| crystal | symmetry | system | method | remark | V/N [Å³ per atom] | experiment |
|---|---|---|---|---|---|---|
| Sr2CoPd3Al4 | P-4m2 | - | DFT (PBEsol) | - | 19 | - |
| Cu2HgSiS4 | I-42m | - | BLYP | - | 21 | - |
| MnCoGe | P63/mmc | - | hybrid DFT (HSE06) | doubtful | 13 | - |
| YZnSn | P63/mmc | - | DFT (r2SCAN) | - | 23 | - |
| Mn2CrGeS6 | R3 | +4.5% uniaxial strain along [0001] | MACE-MPA-0 (machine-learned potential) | - | 18 | - |
| Sc2In3AlN6 | P3m1 | - | SevenNet-l3i5 (machine-learned potential) | - | 12 | - |
| trigonal BaSi2 | P-3m1 | -0.8% uniaxial strain along [11-20] | SevenNet-l3i5 (machine-learned potential) | - | 26 | unstrained BaSi2 (P-3m1): volume 25.20 Å³/atom (diffraction) |
| Cu7Sn3 | C2/m | uniaxial strain ε = +3% along [001] | DFT (PBEsol) | - | 15 | - |